DFT results

Within GGA-PBEsol, Ga2PSb in P3m1, trigonal is found to have an average volume per atom of 24.1 Å^3/atom.
RbCuTe in P4/nmm, tetragonal ((001)-plane biaxial strain: +1%) was studied in PET-OMAD-S (machine-learned potential), where its average volume per atom equals 28.5 Å^3/atom.
HfSi3C4 in P3m1, trigonal was studied in MACE-MPA-0 (machine-learned potential), where its average volume per atom equals 12.0 Å^3/atom.
Within GFN1-xTB (tight binding), alpha-elemental tin (3 GPa) is found to have an average volume per atom of 32.9 Å^3/atom. As measured, Sn (Fd-3m) at ambient pressure has a volume of 34.19 Å³/atom (diffraction).
CdHg2Se3 in C222 was studied in MACE-MPA-0 (machine-learned potential), where its average volume per atom equals 30.8 Å^3/atom.
Within MACE-MPA-0 (machine-learned potential), cubic perovskite lanthanum orthochromite (remark: not the ground state) is found to have an average volume per atom of 12.1 Å^3/atom. In the lab, it shows a volume of 11.86 Å³/atom (diffraction).
InGa2N3 in Cm (-1% biaxial strain in the (100) plane) was studied in PET-OMAD-S+D3(BJ) (machine-learned potential), where its average volume per atom equals 12.3 Å^3/atom.
B2NAs in Amm2, orthorhombic was studied in r2SCAN+D3(BJ), where its average volume per atom equals 13.6 Å^3/atom.
KMgLaTeO6 in F-43m was studied in r²SCAN, where its average volume per atom equals 12.3 Å^3/atom.
Within GGA-PBEsol, metallic silver (+3% [110] uniaxial strain) is found to have an average volume per atom of 16.7 Å^3/atom. In the lab, unstrained Ag (Fm-3m) shows a volume of 16.87 Å³/atom (diffraction).
Al2CTe in R3m, rhombohedral (-2% [1-100] uniaxial strain) was studied in GGA-PBE, where its average volume per atom equals 19.4 Å^3/atom.
Within GGA-PBEsol, cubic Mn3Ga in Fm-3m (remark: not the ground state) is found to have an average volume per atom of 11.3 Å^3/atom.
tungsten monophosphide in P-6m2, hexagonal ((0001)-plane biaxial strain: -1.5%) was studied in WC, where its average volume per atom equals 14.1 Å^3/atom. Measurements on unstrained WP (Pnma) find a volume of 14.39 Å³/atom (diffraction).
Within r2SCAN+D3(BJ), paraelectric lithium metaniobate is found to have an average volume per atom of 10.5 Å^3/atom. In the lab, LiNbO3 (R-3c) shows a volume of 10.29 Å³/atom (diffraction).
Ba2BiVO6 in P4/mmm, tetragonal was studied in PET-OMat-S (machine-learned potential), where its average volume per atom equals 15.4 Å^3/atom.
Within CHGNet 0.3.0 (machine-learned potential), alpha-cristobalite germanium oxide in P4_12_12, tetragonal is found to have an average volume per atom of 15.2 Å^3/atom. In the lab, GeO2 (P42/mnm) shows a volume of 9.20 Å³/atom (diffraction).
Within MEAM (force field), CoCu in R-3m (+1.5% uniaxial strain along [11-20]) is found to have an average volume per atom of 11.7 Å^3/atom.
Ga2PAs in P3m1, trigonal ((0001)-plane biaxial strain: +1.5%) was studied in r²SCAN, where its average volume per atom equals 22.0 Å^3/atom.
Within rigid-ion Morse (force field), TiSnSi2O8 in Immm, orthorhombic is found to have an average volume per atom of 9.7 Å^3/atom.
Within PET-MAD-S 1.6 (machine-learned potential), Mg3Hg in P6_3/mmc, hexagonal is found to have an average volume per atom of 20.6 Å^3/atom. In experiments on Mg3Hg (P63/mmc), the volume is 22.16 Å³/atom (diffraction).
Within GGA-PBE, Ir6Pt in R-3m, rhombohedral is found to have an average volume per atom of 14.6 Å^3/atom.
Within PET-MAD-S 1.6 (machine-learned potential), GeSb2Se2Te2 in I-4m2 is found to have an average volume per atom of 28.6 Å^3/atom.
AlScSi2O7 in C2, monoclinic was studied in GGA-PBEsol, where its average volume per atom equals 10.4 Å^3/atom.
Within MACE-MPA-0 (machine-learned potential), t-zirconium oxide (+1.2% [110] uniaxial strain) is found to have an average volume per atom of 11.8 Å^3/atom. Experiment gives unstrained ZrO2 (P42/nmc) a volume of 11.16 Å³/atom (diffraction).